formula; space group; functional; mean atomic volume [Å³ per atom]; expt.
Cu2RhIn; P4/mmm; r2SCAN meta-GGA; 14.2; -
MgGa2VO6; P1; r2SCAN+U; 9.8; -
ZrCd3; Pm-3m; r2SCAN meta-GGA; 21.1; ZrCd3 (P4/mmm): volume = 20.99 Å³/atom (diffraction)
MgRu6Ga5; Immm; r2SCAN meta-GGA; 13.7; -
Sc12Ni6Sb; Im-3; r2SCAN meta-GGA; 19.3; -
CuAuO2; R-3m; r2SCAN meta-GGA; 11.7; -
YTa2Ga4; I4/mmm; r2SCAN meta-GGA; 17.8; -
Cs2Bi(CO3)2; C2/m; r2SCAN meta-GGA; 19.4; -
C16H23NO8; P1; r2SCAN+rVV10; 8.4; volume = 9.02 Å³/atom (100 K, diffraction)
CaMgPt2Si2; P-3m1; r2SCAN meta-GGA; 18.1; -
BaAg2MgF6; P21/c; r2SCAN meta-GGA; 15.2; -
NaPtO(SO4); C2/c; r2SCAN meta-GGA; 13.3; -